DFT results

With r2SCANh, we obtain for V_Se[0] (site 1 of 3) in Ga4Se3S (P-6m2, No. 187) (48-atom simulation cell) a computed maximum gap around the Fermi energy of 1.076 eV and a computed electronic gap between occupied and empty levels of 1.076 eV. With rev-vdW-DF2, we obtain for Al8P2As3Sb3 (Cm, No. 8) a computed maximum gap around the Fermi energy of 0.886 eV and a computed electronic gap between occupied and empty levels of 0.886 eV. Calculations on N_O (site 2 of 3) in LiLa2MoO6 (P21/c, No. 14) (substitution level 1/24) with HSE06 (remark: doubtful: the cell may not be fully relaxed) yield a computed maximum gap around the Fermi energy of 1.903 eV and a computed electronic gap between occupied and empty levels of 1.578 eV. Calculations on V_O[0] (5-fold site) in Ba2AgSbO6 (I4/m, No. 87) (50-atom simulation cell) with r2SCAN (remark: doubtful) yield a computed maximum gap around the Fermi energy of 1.117 eV. With r2SCAN+D3(BJ), we obtain for a neutral Cs vacancy (site 3 of 3) in Cs3RbS2 (P-4m2) (24-atom cell) a computed maximum gap around the Fermi energy of 2.339 eV and a computed electronic gap between occupied and empty levels of 0.000 eV. Calculations on a neutral Re-on-Mo antisite in Mo2VReTe8 (Imm2) (24-atom cell) with rVV10 yield a computed maximum gap around the Fermi energy of 0.315 eV and a computed electronic gap between occupied and empty levels of 0.000 eV. With B3PW91, we obtain for Y substituting for La in orthorhombic LaGaO3 (Pnma) (12.5% Y) a computed maximum gap around the Fermi energy of 5.704 eV and a computed electronic gap between occupied and empty levels of 5.704 eV. Experiment gives undoped LaGaO3 (orthorhombic perovskite, Pnma) a band gap of 4.4 eV. Calculations on Si substituting for Al (site 1 of 3) in Ga2Al3N5 (R3m) (1 in 21) with HSE06 yield a computed maximum gap around the Fermi energy of 4.112 eV and a computed electronic gap between occupied and empty levels of 0.000 eV. Experiment gives Al0.6Ga0.4N (alloy, wurtzite, P63mc) a band gap of 4.72 eV (film, 295 K, optical transmission). Calculations on BaHfWN4 (P21/m, No. 11) with HSE06 yield a computed maximum gap around the Fermi energy of 3.012 eV and a computed electronic gap between occupied and empty levels of 3.012 eV. With B3LYP, we obtain for Cs4HBr3 (Cmmm, No. 65) a computed maximum gap around the Fermi energy of 4.502 eV and a computed electronic gap between occupied and empty levels of 4.502 eV. With r2SCAN+rVV10, we obtain for As_S in MoSCl3 (P-1, No. 2) (substitution level 1/8) a computed maximum gap around the Fermi energy of 0.465 eV and a computed electronic gap between occupied and empty levels of 0.435 eV. With DD-r2SCANH, we obtain for Sn substituting for As in SrZrAs2O8 (C2/m) (1 in 6) (remark: doubtful) a computed maximum gap around the Fermi energy of 4.697 eV.